compound  space group  system  measured  theory  remark  result
ZrGeO4  I4_1/amd, no. 141  -  -  PBEsol  -  Hill shear modulus 83.89 GPa; E_VRH 221.9 GPa; elastic stiffness c11 354.8 GPa; elastic stiffness c12 83.69 GPa; elastic stiffness c13 145.9 GPa; elastic stiffness c33 444.6 GPa
Zr3Co2Cu  P4/mmm  (110) surface, 4.5 Å film  -  r2SCAN  -  DOS within ~0.2 eV of EF 0.968 states/eV per atom
InS  Pnnm  I substituting for S, 1 in 16  undoped InS (Pnnm): band gap 1.9 eV (single crystal, 300 K, optical measurements)  HSE06  -  calculated largest gap near EF 1.513 eV; calculated energy of the lowest unoccupied state relative to the highest occupied state 0.000 eV
La3Te2S  P-3m1, no. 164  -  -  r2SCAN+SOC  -  DOS within ~0.4 eV of EF 0.628 states/eV per atom
BaAuIn2Si  Fmm2, no. 42  -  -  PET-OMat-S (machine-learned potential)  -  atomic volume 26.0 Å3/atom
AgCu2GaS4  Pmn2_1, no. 31  point defect Zn(Ga), site fraction 1/4  -  r2SCAN+SOC  -  DOS within ~0.4 eV of EF 0.670 states/eV per atom
Ir2I5Br  Cm, no. 8  -  -  r2SCAN+rVV10  -  ρ 7.162 g/cc; nearest-neighbor distance averaged over all atoms 2.615 Å; a 6.797 Å; lattice constant b 11.61 Å; unit cell dimension c 6.803 Å; ∠(a, c) of the conventional cell 108.4 degrees
stannite-type Cu2HgSnTe4  -  point defect Br(Te), site fraction 1/16  -  r2SCAN  -  a 6.212 Å; unit cell dimension c 12.56 Å; mean distance between the dopant and its 4 nearest neighbours 2.860 Å; change in cell volume per atom -0.022 %
YMnAu4  -  slab model of the (110) surface, ca. 8 Å thick  -  HSE06  -  calculated band gap 0.00 eV
tetragonal PtS  -  -  band gap 0.64 eV (thermal gap)  WC  -  calculated largest gap near EF 0.426 eV; calculated energy of the lowest unoccupied state relative to the highest occupied state 0.426 eV
TbB2  -  slab model of the (11-20) surface, ca. 8 Å thick  -  PBEsol  -  a 3.816 Å; lattice constant b 5.573 Å; nearest-neighbor distance averaged over all atoms 2.021 Å; out-of-plane distance between the outermost atoms 6.748 Å
TaRuCu3Pt  R3m  -  -  HSE06  doubtful: it includes the strain energy of another functional's geometry  mixing energy relative to TaRuCu4 and TaRuPt4 in the F-43m structure -33.63 meV per atom
LuPdSn  P31m, no. 157  point defect Lu(i)⁰, cell size N_atoms = 27  -  HSE06  -  DOS within ~0.4 eV of EF 0.298 states/eV per atom
CsZnInCl6  P312, no. 149  point defect V(Cl)⁰, cell size N_atoms = 27  -  PBEsol  -  net spin magnetisation per cell 1 μB; largest local spin magnetic moment μ_spin 0.286 μB
Nb5Te4  I4/m, no. 87  point defect Sb(Nb) (7-fold site), site fraction 1/15  -  PBEsol  -  unit cell dimension c 3.914 Å; mean distance between the dopant and its 7 nearest neighbours 2.910 Å; change in cell volume per atom 5.571 %
MgIn2GeN4  I-42m, no. 121  point defect Zn(Mg), site fraction 1/4  -  DD-r2SCANH  -  calculated largest gap near EF 2.209 eV; calculated energy of the lowest unoccupied state relative to the highest occupied state 2.209 eV
Ti4Ta3NbC8  C2/m, no. 12  point defect P(C) (site 2 of 4), 6.25% P substitution  -  HSE06  -  DOS within ~0.4 eV of EF 0.256 states/eV per atom
La2CdZnSbPO2  I2_12_12_1, no. 24  -  -  PBEsol  -  calculated band gap 0.60 eV
BaRu2O8  P-1  N substituting for O (site 3 of 3), 1 in 24  -  HSE06  -  net spin magnetisation per cell 5 μB; largest local spin magnetic moment μ_spin 0.538 μB
PtCuAl  P-3m1, no. 164  point defect Pd(Pt), site fraction 1/12  -  r2SCAN  -  DOS within ~0.4 eV of EF 0.324 states/eV per atom
Ca4GeP  P4/mmm  Cd substituting for Ca, 1 in 16  -  r2SCAN+SOC  doubtful: it includes the strain energy of another functional's geometry  ΔE_sub 1.21 eV
V3W  Fm-3m  (110) surface, 6.4 Å film  -  r2SCAN  -  E_surf 2.93 J m⁻²
ZrSn2Se6  -  sheet  -  HSEsol  -  electron affinity χ 5.73 eV
Mg3PtAl3Ge2  P-62m, no. 189  -  -  LDA  doubtful: it includes the strain energy of another functional's geometry  formation enthalpy -0.50 eV atom⁻¹